{"compound": "CaF2-type cobalt disilicide", "method": "DFT-LDA", "average volume per atom [Å3/atom]": 12, "experimental value": "volume = 12.87 Å³/atom (diffraction)"}